DFT results

With PBE, we obtain for GaSc4Al2N7 in I4mm (under biaxial strain of +2.25% in the (110) plane) a calculated band gap of 0.35 eV.
With GFN1-xTB (tight binding), we obtain for SnGe6Si in Cm (+1.5% biaxial strain in the (001) plane) a calculated band gap of 0.00 eV.
Calculations on chromatite (CaCrO4) ((001) plane strained biaxially by +1.5%, remaining dimensions unchanged) with PBE yield a calculated band gap of 2.27 eV.
With HSE06@PBE, we obtain for Pb2Bi2Se5 in P-3m1 (under biaxial strain of -1% in the (0001) plane) a calculated band gap of 0.81 eV.
When In0.75Ga0.25As (alloy, F-43m) at ambient pressure is measured, the band gap is 0.57 eV (13 K, photoluminescence). Calculations on ordered In0.75Ga0.25As in Pmmm (at p = 3 GPa) with r2SCAN yield a calculated band gap of 0.00 eV.
Experiment gives BN (P-6m2) an optical gap of 6.04 eV (deep-UV cryogenic micro-photoluminescence of the exciton). With LDA (VWN), we obtain for BN in P-6m2 a calculated band gap of 4.17 eV.
Calculations on MgSO4 in Cmcm (+3.6% shear deformation between [010] and [100]) with PBE yield a calculated band gap of 5.50 eV.
With PBE, we obtain for BaPbTi2O6 in P4mm a calculated band gap of 1.88 eV.
Calculations on a two-dimensional structure of C (-0.5% in-plane uniaxial strain perpendicular to the shortest lattice vector) with HSE06 yield a calculated band gap of 0.00 eV.
Calculations on AlTaO4 in Cmc21 (+1.5% biaxial strain in the (001) plane) with PBEsol yield a calculated band gap of 2.88 eV.
With revPBE, we obtain for CdHg2SeTe2 in P3m1 (+1.8% shear deformation between [1-100] and [11-20]) a calculated band gap of 0.00 eV.
Calculations on WMoTe4 in P-6m2 with PBE0@PBE yield a calculated band gap of 1.80 eV.
Calculations on ZrTi3Si4 in Pm with rSCAN yield a calculated band gap of 0.00 eV.
With r2SCAN, we obtain for YAg2 in I4/mmm (on the lattice of ScAg2) a calculated band gap of 0.00 eV.
Calculations on Zn3S2Se in P3m1 (under biaxial strain of +1.2% in the (11-20) plane) with GW (G0W0 from PBEsol) yield a calculated band gap of 2.13 eV.
With HSE06, we obtain for K2Au2I3F3 in Fmm2 a calculated band gap of 0.78 eV.
Calculations on ZrTi3Si2Ge2 in Pmm2 with BLYP yield a calculated band gap of 0.00 eV.
With HSE06, we obtain for a two-dimensional structure of Sb2Se3 a calculated band gap of 0.99 eV.
In experiments on Ag3Sb (phase not stated) at ambient pressure, the band gap is 0 eV (metallic, no gap). Calculations on Ag3Sb in Pm-3m (at p = 20 GPa) with revTPSS yield a calculated band gap of 0.00 eV.
Calculations on Mg4SnGeSi2N8 in P1 (under uniaxial strain of +2% in the [001] direction) with HSE06+D3(BJ) yield a calculated band gap of 3.98 eV.
With PBE, we obtain for TiCrSe3 in R3c a calculated band gap of 0.00 eV.
With rSCAN, we obtain for HfZrSe2Te2 in P-3m1 a calculated band gap of 0.00 eV.
With PBEsol, we obtain for Hf2Zr2NbC3N2 in Imm2 (-4.5% biaxial strain in the (100) plane, other dimensions held) a calculated band gap of 0.00 eV.
With HSE03, we obtain for Ga5AlN5P in P3m1 a calculated band gap of 0.00 eV.